{"compound": "Ag7Ni", "space_group": "C2/m", "method": "HSE", "formation enthalpy [eV/atom]": 0.11}
{"compound": "Cd2CuGaSe4", "space_group": "Pmn2_1", "method": "PET-OMat-S (machine-learned potential)", "formation enthalpy [eV/atom]": -0.53}
{"compound": "GeMgTe2", "space_group": "P4/mmm", "method": "SCAN+rVV10", "formation enthalpy [eV/atom]": -0.49}
{"compound": "MoVS2Se2", "space_group": "P-6m2", "method": "HSE06+D3(BJ)", "formation enthalpy [eV/atom]": -0.94}
{"compound": "B2CoNi", "space_group": "Amm2", "method": "LDA", "remark": "doubtful: it includes the strain energy of another functional's geometry", "formation enthalpy [eV/atom]": -0.37}
{"compound": "In3Al2P5", "space_group": "C2/m", "method": "GGA-PBEsol", "formation enthalpy [eV/atom]": -0.14}
{"compound": "La5Zn2Sn", "space_group": "I4/mcm", "method": "r2SCAN+D3(BJ)+SOC", "formation enthalpy [eV/atom]": -0.44}
{"compound": "Sr2Au10AlGa", "space_group": "P-4m2", "method": "LDA", "remark": "doubtful: it includes the strain energy of another functional's geometry", "formation enthalpy [eV/atom]": -0.47}
{"compound": "AsHInRb", "space_group": "P6_3mc", "method": "HSE", "formation enthalpy [eV/atom]": -0.40}
{"compound": "O9PbSn2Sr3", "space_group": "P-3m1", "method": "optPBE-vdW", "remark": "doubtful: it includes the strain energy of another functional's geometry", "formation enthalpy [eV/atom]": -2.18}
{"compound": "Ni2RuW5", "space_group": "P-4m2", "method": "LDA", "remark": "doubtful: it includes the strain energy of another functional's geometry", "formation enthalpy [eV/atom]": 0.09}
{"compound": "BaSn2Te3", "space_group": "P-3m1", "system": "P3m1 order with 33% unlike pairs", "method": "HSE", "formation enthalpy [eV/atom]": -0.81}
{"compound": "ZrMoGaC", "space_group": "P3m1", "method": "GGA-PBEsol", "formation enthalpy [eV/atom]": -0.52}
{"compound": "CoFe2Ni3", "space_group": "P3m1", "method": "MACE-MPA-0 (machine-learned potential)", "formation enthalpy [eV/atom]": 0.05}
{"compound": "AlCrF6", "space_group": "R-3", "method": "GGA-PBEsol", "formation enthalpy [eV/atom]": -3.08}
{"compound": "In3O6Sn2Ti", "space_group": "C2/c", "method": "BEEF-vdW", "remark": "doubtful: it includes the strain energy of another functional's geometry", "formation enthalpy [eV/atom]": -1.37}
{"compound": "AgAlCuInTe4", "space_group": "I-4", "method": "r²SCAN", "formation enthalpy [eV/atom]": -0.39}
{"compound": "Co6SeSnTe", "space_group": "I4mm", "system": "spins ferromagnetic", "method": "HSE", "remark": "doubtful: it includes the strain energy of another functional's geometry", "formation enthalpy [eV/atom]": 0.05}
{"compound": "Ir3Ru2", "space_group": "I4/mmm", "method": "PET-OMat-S (machine-learned potential)", "formation enthalpy [eV/atom]": -0.03}
{"compound": "Ti2Cu3", "space_group": "I4/mmm", "method": "LDA", "remark": "doubtful: it includes the strain energy of another functional's geometry", "formation enthalpy [eV/atom]": -0.04, "measured": "formation enthalpy -46.8 kJ/mol, or -0.09701 eV/atom (calorimetry)"}
{"compound": "FeMoSe4", "space_group": "P2/c", "method": "GGA-PBEsol", "formation enthalpy [eV/atom]": -0.37}
{"compound": "Ag2CaS2", "space_group": "P-3m1", "method": "HSE", "formation enthalpy [eV/atom]": -0.99}
{"compound": "strontium hexafluorosilicate", "space_group": "R-3", "method": "GAM", "formation enthalpy [eV/atom]": -3.49}
{"compound": "AgAlBr3Cl", "space_group": "P1", "method": "BLYP", "remark": "doubtful: it includes the strain energy of another functional's geometry", "formation enthalpy [eV/atom]": -1.12}